{"compound": "NbNi3", "space_group": "No. 223", "method": "LDA", "cell volume per atom [Å3/atom]": 12, "observed": "NbNi3 (Pmmn): volume 12.44 Å³/atom (diffraction)"}
{"compound": "Heusler TiRu2Al", "method": "RPA@r2SCAN", "remark": "doubtful: it includes the strain energy of another functional's geometry", "E_form [eV per atom]": -0.7}
{"compound": "Ag5Cu3", "space_group": "No. 123", "method": "PET-OMat-S (machine-learned potential)", "cell volume per atom [Å3/atom]": 16}
{"compound": "Au2GeSSe2", "space_group": "No. 36", "method": "GGA-PBEsol", "direction-averaged hole mass m_h (harmonic mean) [m0]": 0.771}
{"compound": "NiBiIn4", "space_group": "No. 123", "method": "BEEF-vdW", "C33 [GPa]": 79.64, "C44 [GPa]": 6.24, "Poisson's ratio (Hill)": 0.366, "speed of sound (longitudinal, polycrystalline) [km/s]": 2.809, "speed of sound (shear waves, polycrystal) [km/s]": 1.290, "θ_D from elastic constants [K]": 143.7}
{"compound": "Ca2RhCuGa", "space_group": "Imm2", "method": "GGA-PBEsol", "lowest optical phonon frequency at Γ (imaginary shown as negative) [cm-1]": 102.3}
{"compound": "CsAuH3", "space_group": "No. 139", "method": "HSE", "calculated band gap E_g [eV]": 3.7}
{"compound": "Fe9AlZn2", "space_group": "No. 164", "method": "r2SCAN+rVV10", "net magnetization [μB/atom]": 1.9}
{"compound": "AlNbO4", "space_group": "No. 30", "method": "SevenNet-l3i5 (machine-learned potential)", "E_form [eV per atom]": -2.7}
{"compound": "SrCaSc4O8", "space_group": "F-43m", "method": "r2SCAN0", "calculated band gap E_g [eV]": 6.6}
{"compound": "ordered TiPtSn0.75Si0.25", "space_group": "No. 25", "method": "r²SCAN", "remark": "without LO-TO splitting", "maximum zone-center phonon frequency (no LO-TO splitting) [cm-1]": 321}
{"compound": "body-centered cubic Li", "system": "under uniaxial strain of -1.2% in the [001] direction", "method": "rev-vdW-DF2", "N(E) within ~0.2 eV of E_F [states/eV per atom]": 0.484, "avg. Fermi velocity v_F [10⁵ m/s]": 8.302, "strain energy [meV/atom]": -0.043, "stress along the uniaxial loading direction (positive for tension) [GPa]": 0.049}
{"compound": "ordered In1.5Ga0.5NAs", "space_group": "No. 35", "method": "LDA", "remark": "doubtful: it includes the strain energy of another functional's geometry", "E_form [eV per atom]": 0.0}
{"compound": "AgCd2AlS4", "space_group": "I-42m", "method": "GGA-PBEsol", "conduction-band effective mass [m0]": 0.16}
{"compound": "Nb3IrPd2", "space_group": "No. 123", "method": "r²SCAN", "density ρ [g/cm^3]": 11.81, "average nearest-neighbor distance ⟨d_NN⟩ [Å]": 2.797, "unit cell dimension a [Å]": 2.819, "unit-cell parameter c [Å]": 12.10, "Pd-site bond length averaged over the 12 nearest neighbours [Å]": 2.851}
{"compound": "RbNaTeCl6", "space_group": "No. 149", "system": "under uniaxial strain of -3.6% in the [1-100] direction", "method": "r2SCAN+D3(BJ)", "strain energy [meV/atom]": 1.064, "stress along the uniaxial loading direction (positive for tension) [GPa]": -0.294}